Simulation summary

At the DFT-r2SCAN level, MgZn2S3 [Cc] (temperature: 300) shows a r2SCAN-BTE phonon thermal conductivity at 300 K, maximised over all directions of 15.66 W m⁻¹ K⁻¹, a r2SCAN-BTE orientationally averaged lattice thermal conductivity at 300 K in the isotopically pure limit of 14.70 W m⁻¹ K⁻¹, a fractional four-phonon contribution to the inverse lifetime of heat-carrying phonons at 300 K from Boltzmann transport theory at the r2SCAN level of 9.5 %, a phonon mean-free-path at a normalised accumulated thermal conductivity of 0.5 at 300 K (Peierls–Boltzmann equation, r²SCAN) of 237.6 nm, a lattice thermal conductivity along the a axis at 300 K from the Boltzmann transport equation with r2SCAN of 15.13 W m⁻¹ K⁻¹ and a lattice contribution to the thermal conductivity along b at 300 K (Boltzmann transport, r2SCAN meta-GGA) of 13.17 W m⁻¹ K⁻¹. At the DFT-r2SCAN level, the (001) surface of ZrNbB2 [Amm2] shows a specific surface energy of 2.27 J/m2. At the DFT-PBEsol level, Cr$_3$GaN [P$\bar{4}$m2, tetragonal] (compare: elements) shows a V$_0$ (PBEsol) of 10.77 Å3/atom, an E$_f$ (PBEsol) of -0.352 eV per atom and a largest atomic magnetic moment calculated with the PBEsol functional of 0.00 μB. At the DFT-r2SCAN level, CaGeO$_3$ [C2/c, monoclinic] shows an E$_f$ of -2.52 eV per atom. In the lab, CaGeO3 (triclinic, P-1) shows a formation enthalpy of -1285.3 kJ/mol (298 K). At the DFT-HSE06 level, BaCN$_2$ [R$\bar{3}$c, rhombohedral] shows a calculated E$_g$ of 3.28 eV. At the DFT-HSE06 level, O$_{20}$Sn$_7$Ti$_3$ [Cmmm, orthorhombic] shows a net magnetization of 0.00 μB/atom. According to r2SCAN+rVV10, MgZnSi2P4 [I-4] has a modulus of rigidity of 46 GPa and an E of 118 GPa. According to r2SCANh, defect chalcopyrite Ga$_2$HgS$_4$ has a cell volume per atom of 22.8 Å3/atom. Experimentally, it has a volume of 22.21 Å³/atom (diffraction).